{"compound": "CdZn3S4", "space_group": "P3m1", "system": "+3% biaxial strain in the (0001) plane", "method": "PBEsol", "strain perpendicular to the (0001) plane [%]": -2.001}
{"compound": "rhombohedral Hf2ZrN2", "space_group": "R-3m", "system": "under biaxial strain of -2.4% in the (10-10) plane", "method": "PBE", "strain perpendicular to the (10-10) plane [%]": 1.544}
{"compound": "monoclinic HfV2IrO8", "space_group": "C2/m", "method": "RPBE", "near-Fermi-level density of states (DOS, window half-width ≈ 0.4 eV) [states/eV per atom]": 0.420, "degree of spin polarisation around E_F [%]": 56.52, "largest atomic spin magnetic moment [μB]": 0.618}
{"compound": "α-Sn", "space_group": "Fd-3m", "system": "under biaxial strain of +0.75% in the (001) plane", "measured": "unstrained Sn (Fd-3m): volume 34.19 Å³/atom (diffraction)", "method": "r2SCAN", "volume [Å^3/atom]": 35.7}
{"compound": "tetragonal MgHg4S5", "space_group": "I-4m2", "method": "PBEsol", "elastic stiffness c44 [GPa]": 24.26, "ν (Hill average)": 0.377, "longitudinal wave velocity of the polycrystalline aggregate [km/s]": 3.493, "polycrystalline shear wave velocity [km/s]": 1.555, "Debye temperature from elastic wave velocities [K]": 179.2}
{"compound": "tetragonal Ag2B", "space_group": "P42/mnm", "method": "PBE", "formation energy from the elements [eV per atom]": 0.78}
{"compound": "trigonal LiBS2", "space_group": "P3m1", "system": "[0001] axis strained uniaxially by +1%", "method": "LDA", "remark": "without LO-TO splitting", "highest optical phonon frequency at Γ [1/cm]": 932}
{"compound": "monoclinic AlB3N4", "space_group": "Pm", "system": "[100] axis strained uniaxially by -1%", "method": "rev-vdW-DF2", "total energy per atom referenced to zero strain [meV/atom]": 1.015, "tension-positive uniaxial stress [GPa]": -3.958}
{"compound": "orthorhombic SnCaHf2O6", "space_group": "Amm2", "method": "r2SCAN", "remark": "without LO-TO splitting", "highest optical phonon frequency at Γ [1/cm]": 795}
{"compound": "orthorhombic AgCuO", "space_group": "Cmme", "system": "[001] axis strained uniaxially by +1%", "method": "LAK", "calculated energy gap [eV]": 0.76}
{"compound": "trigonal Cd4S3Te", "space_group": "P3m1", "method": "MACE-MPA-0 (machine-learned potential)", "elastic stiffness c44 [GPa]": 12.15, "ν (Hill average)": 0.359, "longitudinal wave velocity of the polycrystalline aggregate [km/s]": 3.564, "polycrystalline shear wave velocity [km/s]": 1.672, "Debye temperature from elastic wave velocities [K]": 182.9}
{"compound": "tetragonal MnFe2Ga", "space_group": "I4/mmm", "method": "LDA", "magnetization M [μ_B/atom]": 0.00}
{"compound": "tetragonal CsKHCl", "space_group": "P4mm", "system": "[001] axis strained uniaxially by +1.2%", "method": "PBEsol", "total energy per atom referenced to zero strain [meV/atom]": 0.190, "tension-positive uniaxial stress [GPa]": 0.198}
{"compound": "orthorhombic InCl", "space_group": "Cmcm", "method": "HSE06@PBE", "calculated min. direct gap [eV]": 1.789}
{"compound": "tetragonal Sn3C2Ge", "space_group": "I-4m2", "system": "[110] axis strained uniaxially by +1%", "method": "PBE", "volume [Å^3/atom]": 21.0}
{"compound": "rhombohedral GeBiSbSe4", "space_group": "R3m", "method": "vdW-DF-C09", "volume [Å^3/atom]": 25.3}
{"compound": "tetragonal NaAgCl2", "space_group": "P4/mmm", "system": "under biaxial strain of +1.6% in the (110) plane", "method": "PBE0@PBE", "calculated energy gap [eV]": 3.55}
{"compound": "trigonal TaMoSe3Te", "space_group": "P3m1", "method": "rev-vdW-DF2", "volume [Å^3/atom]": 22.5}
{"compound": "RbAgIn2Br8", "space_group": "P-1", "system": "at 2 GPa", "method": "GLLB-SC", "calculated energy gap [eV]": 2.25}
{"compound": "monoclinic WS2", "space_group": "P21/c", "method": "r2SCAN", "remark": "doubtful: it includes the strain energy of another functional's geometry", "total energy with respect to the P42/mnm structure [meV/atom]": -112.3}
{"compound": "rhombohedral Cd5S3Se2", "space_group": "R3m", "system": "at 2 GPa", "method": "mBJ", "calculated energy gap [eV]": 2.17}
{"compound": "rhombohedral ScInGa2O6", "space_group": "R3", "method": "HSE06", "calculated min. direct gap [eV]": 4.675}
{"compound": "mackinawite (FeS)", "space_group": "P4/nmm", "method": "r2SCAN+rVV10", "near-Fermi-level density of states (DOS, window half-width ≈ 0.2 eV) [states/eV per atom]": 0.451, "⟨v_F⟩ [10⁵ m/s]": 3.590, "polycrystalline shear modulus in the Voigt-Reuss-Hill approximation [GPa]": 33.44, "Young's modulus E in the Hill approximation [GPa]": 84.19, "elastic stiffness c11 [GPa]": 174.2, "elastic stiffness c12 [GPa]": 116.2}
{"compound": "trigonal ZnSiCS", "space_group": "P3m1", "method": "MACE-MPA-0 (machine-learned potential)", "elastic stiffness c44 [GPa]": 38.21, "ν (Hill average)": 0.307, "longitudinal wave velocity of the polycrystalline aggregate [km/s]": 6.692, "polycrystalline shear wave velocity [km/s]": 3.529, "Debye temperature from elastic wave velocities [K]": 481.3}